compound & space group & system & functional & remark & calculated band gap [eV] & measured \\
\hline
Ge$_2$Si$_3$C$_2$ & R3m & - & HSE06 & - & 0.00 & - \\
Sr2PtO4 & Cmmm & on the lattice of Ca2PtO4 & WC & - & 0.79 & - \\
half-Heusler TaPtGa & - & uniaxial [110] strain of -2% & DD-RSH-CAM & - & 0.90 & - \\
CdHgS2 & P3m1 & - & HSE06 & - & 1.13 & - \\
AgHgSbO$_4$ & I-4 & - & HSE06 & doubtful & 0.23 & - \\
Mn$_4$Fe$_2$GeSi & P-4m2 & at a pressure of 8 GPa & r2SCAN & doubtful & 0.00 & - \\
RbMgAgTe$_2$ & I-4m2 & uniaxial [001] strain of +1% & PBEsol & - & 1.45 & - \\
InAl$_2$Sb$_3$ & Pmn2$_1$ & - & PBEsol0 & - & 1.83 & - \\
In2Al4N3P3 & Cm & - & PBE0 & - & 1.68 & - \\
Cu2InGaS4 & I-4 & on the lattice of Cu2InGaSe4 & r²SCAN0 & - & 3.22 & - \\
Sb$_2$S$_2$Se & R-3m & at a pressure of 3 GPa & HSE12 & - & 0.70 & Sb2S2Se (alloy, Pnma): band gap 1.42 eV (film, optical transmission) \\
TiNb$_5$W$_2$Al$_4$ & I4mm & +2.4% [110]/[001] shear strain & HSE06 & - & 0.00 & - \\
Ag$_2$ZnGeSe$_2$S$_2$ & C2 & - & HSE06 & - & 1.27 & - \\
Zr$_2$NbVW$_2$ & C2/m & - & PBEsol & - & 0.00 & - \\
cadmium thioaluminate & P-42m & - & HSE06 & - & 3.48 & CdAl2S4 (tetragonal, I-4): band gap 4.2 eV (approximate) \\
Y$_2$S$_2$Se & Immm & using the Sc$_2$S$_2$Se cell parameters & HSE06 & - & 1.91 & - \\
CsAuCl6 & R-3 & - & r²SCAN+D3(BJ)-ATM & - & 1.37 & - \\
rock-salt gallium nitride & Fm-3m & - & HSE06 & - & 1.90 & GaN (wurtzite, P63mc): band gap 3.4 eV (at Γ) \\
FePdRhGe & F-43m & - & HSE06 & - & 0.00 & - \\
YAgSe$_2$ & P-3m1 & - & WC & - & 1.02 & - \\
CsRb$_3$K$_2$Tl$_2$Te$_4$ & Pm & - & PBE0-1/3 & - & 3.01 & - \\
CaF2 & Fm-3m & +3.38% shear strain between [001] and [110] & HSE06 & - & 9.45 & unstrained CaF2 (fluorite, Fm-3m): band gap 12.0 eV \\
3C-silicon carbide & F-43m & - & LC-ωPBE & - & 7.13 & band gap 2.39 eV (cubic, 300 K) \\
CdZn$_2$O$_3$ & P3m1 & - & HSE06 & - & 1.59 & - \\